| formula | space group | case | theory | calculated minimum direct energy gap [eV] | experiment |
|---|---|---|---|---|---|
| rhombohedral ordered GaTe₀.₅Se₀.₅ | R3m | ultrathin sheet, 2 layers | r²SCAN+D3(BJ)-ATM | 1.373 | GaTe0.5Se0.5 (alloy, monoclinic, C2/m): band gap = 1.8 eV (nanostructure, photoluminescence) |
| BaSrCl4 | P4/mmm | (101) surface, 16.3 Å film | PBE | 5.226 | - |
| TaVO5 | P21/m | (010) surface, 9.4 Å film | PBE | 1.249 | - |
| GaS | R-3m | - | PBE+D4 | 1.425 | GaS (3-layer polytype, R-3m): band gap = 2.55 eV (film, room-temperature photoluminescence) |